{"compound": "orthorhombic scandium tantalate", "space_group": "Cmmm, orthorhombic", "method": "PBE", "bulk modulus B0 [GPa]": 187}
{"compound": "indium monosulfide", "system": "freestanding sheet, two layers, parallel, S over In", "method": "optB88-vdW", "E_vac − E_CBM [eV]": 5.12}
{"compound": "S1 Ta1 Te1", "system": "freestanding sheet", "method": "PBEsol", "near-Fermi-level density of states (DOS, window half-width ≈ 0.2 eV) [states/eV per atom]": 0.781}
{"compound": "rhombohedral ordered InAl0.5Ga0.5O3", "space_group": "R3, rhombohedral", "system": "1 + 1 superlattice", "method": "HSE06@PBE", "computed band gap Eg [eV]": 3.48}
{"compound": "Sb2SeTe2", "system": "sheet, two layers, turned 180°, Se over Sb", "method": "PET-OMat-S+D3(BJ) (machine-learned potential)", "interlayer binding energy Eb of the two sheets [J m⁻²]": 0.385}
{"compound": "lead iodide", "system": "freestanding sheet, two layers, turned 180°, I over a deeper I", "method": "r²SCAN+D3(BJ)", "E_vac − E_CBM [eV]": 3.73}
{"compound": "LaGdGe2Sn2", "space_group": "I-4m2", "system": "1 + 1 superlattice", "method": "PBE", "max. atomic spin moment ms [Bohr magnetons]": 6.985}
{"compound": "hexagonal Se4 Ta1 W1", "space_group": "P-6m2, hexagonal", "method": "PBE+D3(BJ)", "near-Fermi-level density of states (DOS, window half-width ≈ 0.4 eV) [states/eV per atom]": 0.364}
{"compound": "thiogallate-type cadmium thioaluminate", "method": "PBE+D3(BJ)", "remark": "doubtful: it includes the strain energy of another functional's geometry", "E_form [eV atom⁻¹]": -1.05}
{"compound": "MoSTe", "system": "sheet, two layers, turned 180°, S over Te", "method": "r²SCAN+rVV10", "remark": "doubtful", "E_vac − E_CBM [eV]": 3.32}
{"compound": "tetragonal Ge1 La1 Pt2 Si1", "space_group": "P4/nmm, tetragonal", "method": "MACE-MPA-0 (machine-learned potential)", "mean atomic volume [A^3/atom]": 19.2}
{"compound": "HfZrS2TeSe", "space_group": "P3m1", "system": "2 + 2 superlattice", "method": "PBE+D3(BJ)", "remark": "doubtful", "lattice parameter c [angstrom]": 24.25}
{"compound": "monoclinic ordered Ta0.5Nb0.5As0.5P0.5", "space_group": "Cm, monoclinic", "system": "1 + 1 superlattice", "method": "PBE", "average bond length from Nb to its 6 closest atoms [angstrom]": 2.588, "average bond length from Ta to its 6 closest atoms [angstrom]": 2.589}
{"compound": "rock-salt ScN", "space_group": "Fm-3m", "method": "r2SCAN", "computed band gap Eg [eV]": 0.33, "lab value": "band gap 0.9 eV"}
{"compound": "calcite-type manganese carbonate", "method": "CHGNet 0.3.0 (machine-learned potential)", "remark": "not the ground state", "mean atomic volume [A^3/atom]": 10.8, "lab value": "volume 10.28 Å³/atom (diffraction)"}
{"compound": "InGaS2", "system": "sheet", "method": "PBE+D3(BJ)", "remark": "doubtful", "ionization potential (IP) [eV]": 6.20}
{"compound": "trigonal In3 N1 P1 Sb1", "space_group": "P3m1, trigonal", "method": "PET-OMat-S (machine-learned potential)", "mean atomic volume [A^3/atom]": 25.5}
{"compound": "Bi1 Sb1 Te3", "system": "freestanding sheet, two layers, parallel, Te over Sb", "method": "PBE+D3(BJ)", "remark": "doubtful", "ionization potential (IP) [eV]": 4.77}
{"compound": "monoclinic Mg1 S3 Si1", "space_group": "Cc, monoclinic", "method": "PET-OMAD-S+D3(BJ) (machine-learned potential)", "mean atomic volume [A^3/atom]": 20.8}
{"compound": "CuPt-ordered GaP0.5As0.5", "space_group": "R3m, rhombohedral", "method": "LDA", "remark": "doubtful: it includes the strain energy of another functional's geometry", "E_form [eV atom⁻¹]": -0.35}
{"compound": "monoclinic ordered SnPbS0.5Se1.5", "space_group": "Pm, monoclinic", "system": "2 + 2 superlattice", "method": "rev-vdW-DF2", "computed band gap Eg [eV]": 0.49}
{"compound": "cubic Ag1 Ni2 Sn1", "space_group": "Fm-3m, cubic", "method": "PBE", "remark": "doubtful: it includes the strain energy of another functional's geometry", "E_form [eV atom⁻¹]": -0.03}
{"compound": "trigonal Al1 B1 N2", "space_group": "P3m1, trigonal", "method": "MACE-MPA-0 (machine-learned potential)", "mean atomic volume [A^3/atom]": 8.3}
{"compound": "trigonal ordered Hf0.5Ti0.5NbCN", "space_group": "P3m1, trigonal", "system": "1 + 1 superlattice", "method": "PET-OMAD-S (machine-learned potential)", "G_VRH [GPa]": 131.7, "Young's modulus (Voigt–Reuss–Hill average) [GPa]": 338.3, "elastic constant C11 [GPa]": 472.6, "elastic constant C12 [GPa]": 173.9, "elastic constant C13 [GPa]": 134.3, "elastic constant C33 [GPa]": 528.0}
{"compound": "monoclinic ordered Cd0.25Mg0.75Se0.5S0.5", "space_group": "Pm, monoclinic", "system": "2 + 2 superlattice", "method": "PET-MAD-S 1.6+D3(BJ) (machine-learned potential)", "mean atomic volume [A^3/atom]": 24.7}
{"compound": "hexagonal C3 Si2 Ti1", "space_group": "P63mc, hexagonal", "method": "PBEsol", "hole conductivity effective mass (directional harmonic mean) [m0]": 0.782}
{"compound": "trigonal Co1 Cu3 Pt2", "space_group": "P3m1, trigonal", "method": "r2SCAN", "net magnetic moment μ [μ_B/atom]": 0.35}
{"compound": "orthorhombic Hf3 Ta3 Ti2", "space_group": "Pmmm, orthorhombic", "system": "1 + 1 superlattice", "method": "RPBE", "net magnetic moment μ [μ_B/atom]": 0.19}
{"compound": "Ni2SeTe", "space_group": "P-6m2", "method": "PBE", "E_form [eV atom⁻¹]": -0.20}
{"compound": "monoclinic ordered Mg0.5Zn0.5SnSe2", "space_group": "Pm, monoclinic", "system": "1 + 1 superlattice", "method": "PBEsol", "computed band gap Eg [eV]": 0.48}
{"compound": "Ga2Al2Se3S3", "space_group": "P1", "system": "1 + 1 superlattice", "method": "WC", "remark": "doubtful: it includes the strain energy of another functional's geometry", "E_form [eV atom⁻¹]": -0.80}
{"compound": "LaCoNiGe2", "space_group": "P4/nmm", "system": "1 + 1 superlattice", "method": "vdW-DF-C09", "E_form [eV atom⁻¹]": -0.63}